Measurements on InSb (F-43m) find a volume of 34.12 Å³/atom (diffraction). According to r²SCAN, InSb-I has an atomic volume of 35 Å³ per atom.

According to PET-OMat-S (machine-learned potential), Ru3Co2 [I4/mmm, no. 139] has an atomic volume of 13 Å³ per atom.

According to r²SCAN, Rh8Ge [I4/mmm, no. 139] (+3% biaxial strain parallel to (110)) has an atomic volume of 14 Å³ per atom.

At the GGA-PBEsol level, TaPd7 [I4/mmm, no. 139] (+1.5% biaxial strain parallel to (110)) shows an atomic volume of 15 Å³ per atom.

According to MACE-MPA-0+D3(BJ) (machine-learned potential), In2Al2STe3 [P3m1, no. 156] has an atomic volume of 31 Å³ per atom.

At the PET-OMAD-S (machine-learned potential) level, Ta2WGe2 [P4/mbm, no. 127] (+3% biaxial strain parallel to (001)) shows an atomic volume of 16 Å³ per atom.

At the GGA-PBEsol level, Sn3SeTe2 [P-3m1] shows an atomic volume of 29 Å³ per atom.

At the HSE level, Pt2Ni3Pb4 [P3m1] shows an atomic volume of 19 Å³ per atom.

At the r²SCAN level, Pb3Sn2CdTe6 [C2/m, no. 12] (under 1 GPa) shows an atomic volume of 32 Å³ per atom.

At the GGA-PBEsol level, chalcopyrite CuGaTe2 ([100] axis strained uniaxially by +1.5%) shows an atomic volume of 27 Å³ per atom.

At the SevenNet-0 (machine-learned potential) level, Fe5Ga2Ge [I4/mmm, no. 139] shows an atomic volume of 12 Å³ per atom.

At the GGA-PBEsol level, Be2SSe [I-42d, no. 122] shows an atomic volume of 15 Å³ per atom.

According to GGA-PBEsol, Ti2MnPt2CuSn2 [P-4m2, no. 115] has an atomic volume of 16 Å³ per atom.

Experimentally, SeO2 (P42/mbc) at ambient pressure has a volume of 14.75 Å³/atom (286 K, diffraction). At the HSE06+D3 level, SeO2 [Pmc21, no. 26] (under 2 GPa) shows an atomic volume of 14 Å³ per atom.

As measured, BaZrO3 (Pm-3m) has a volume of 14.73 Å³/atom (diffraction). According to GGA-PBEsol, cubic BaZrO3 [Pm-3m, no. 221] has an atomic volume of 15 Å³ per atom.

At the PET-OMAD-S+D3(BJ) (machine-learned potential) level, Bi2Sb2S3 [R-3m] shows an atomic volume of 25 Å³ per atom.

According to r²SCAN, AgIn3As2S2 [P-4m2, no. 115] has an atomic volume of 27 Å³ per atom.

According to MACE-MPA-0 (machine-learned potential), Ba2CoZnSe6 [Fm-3m, no. 225] has an atomic volume of 25 Å³ per atom.

In the lab, CuInS2 (I-42d) shows a volume of 21.20 Å³/atom (diffraction). At the r²SCAN level, CuInS2 [Fdd2] (I-42d order) shows an atomic volume of 21 Å³ per atom.

According to GGA-PBEsol, FeCo4Ga3 [R-3m, no. 166] (-3% biaxial strain parallel to (0001)) has an atomic volume of 11 Å³ per atom.

According to HSE, YGaAl2N4 [C2/m, no. 12] has an atomic volume of 10 Å³ per atom.

When unstrained Ag2O3 (Fdd2) is measured, the volume is 12.36 Å³/atom (diffraction). At the MACE-MPA-0 (machine-learned potential) level, Ag2O3 [Fdd2, no. 43] (+2% biaxial strain parallel to (100)) shows an atomic volume of 14 Å³ per atom.

At the SevenNet-0 (machine-learned potential) level, Rh2CoAl3 [Cmmm, no. 65] shows an atomic volume of 13 Å³ per atom.

According to GGA-PBEsol, HfW2TaC4 [C2/m, no. 12] has an atomic volume of 11 Å³ per atom.

At the r²SCAN level, CaRuCuSi2 [I-4m2, no. 119] (-0.5% biaxial strain parallel to (001)) shows an atomic volume of 16 Å³ per atom.

According to GGA-PBEsol, Ca2Rh [Pnma, no. 62] has an atomic volume of 24 Å³ per atom.

At the LDA level, Pt2AuAl [P4/mmm] shows an atomic volume of 15 Å³ per atom.

According to HSE, Cs6TeSO8F2 [F-43m, no. 216] (-3% biaxial strain parallel to (111)) has an atomic volume of 24 Å³ per atom.

At the MACE-MPA-0 (machine-learned potential) level, Ca3ZnO [Pm-3m, no. 221] (+2% biaxial strain parallel to (110)) shows an atomic volume of 23 Å³ per atom.

According to r²SCAN, VAu [P21/m, no. 11] has an atomic volume of 16 Å³ per atom.

At the GGA-PBEsol level, Co2Pt3Ni2 [I4mm, no. 107] ([110] axis strained uniaxially by +1.2%) shows an atomic volume of 13 Å³ per atom.

According to r²SCAN, CuAlF6 [P-3] (remark: doubtful) has an atomic volume of 11 Å³ per atom.